Computed values

Compound	Symmetry	System	Theory	Volume [Å³ per atom]	measured
Hf2CSe	P6_3/mmc	-	DFT-r2SCAN	16	-
CuHf2Se4Br	P-3m1	-	HSE06+D3	23	-
Nb2BeGe	P21/m	-	DFT-r2SCAN	15	-
BaTaO2N	Ima2	-	DFT-r2SCAN	14	-
KPb2SbTe4	P6_3/mmc	-	r2SCAN+rVV10	35	-
LiBaPb3	I4mm	-	DFT-r2SCAN	31	-
ScAl2BO2	P-3m1	-	DFT-r2SCAN	12	-
HgIn2O4	Fd-3m	-	DFT-r2SCAN	14	-
LiZn2	P6_3/mmc	-	r2SCAN+rVV10	14	-
Cu2GeS3	Cmc2_1	-	DFT-HSE06	19	-
NiPdSi	P-62m	-	DFT-r2SCAN	12	-
LuRh3	P6_3/mmc	-	DFT-r2SCAN	16	-
Y2Cd17	R-3m	spin-unpolarized	DFT-r2SCAN	22	-
Pb(BH4)2	P-3m1	-	DFT-r2SCAN	11	-
PaRh2Cu	P4/mmm	-	DFT-PBEsol	16	-
Tb8MgO8Cl10	P-3m1	-	DFT-r2SCAN	21	-
Li3PdO2F	Pmmm	-	DFT-r2SCAN	10	-
K2ZnI4	P2_1	-	r2SCAN+rVV10	40	-
Na2NbVO6	R3	-	DFT-PBEsol	12	-
CdMoTeO6	P-42_1m	-	r2SCAN+rVV10	14	volume 14.07 Å³/atom (293 K, diffraction)
Ba10Te8I9Cl3	P4	-	r2SCAN+rVV10	38	-
HoTiB4	P6/mmm	-	DFT-r2SCAN	10	-
Ga2NbS2	R3m	-	DFT (LDA)	18	-
Pb2OSe	P4/nmm	-	r2SCAN+rVV10	25	-
Ce3ThN4Te2	P4mm	-	DFT-r2SCAN	21	-
K2PtAs2	Cmcm	-	DFT-r2SCAN	28	-
CsPdCl3	Ibam	-	r2SCAN+rVV10	30	-
KPd3IrTe5	R3m	-	r2SCAN+rVV10	24	-
Th2NiP	Amm2	-	DFT-r2SCAN	22	-
V2BeC2	R-3m	-	DFT-r2SCAN	9	-
BaSn2I6	R-3m	-	r2SCAN+rVV10	44	-
ThPtSi	P6_3/mmc	-	DFT-r2SCAN	21	-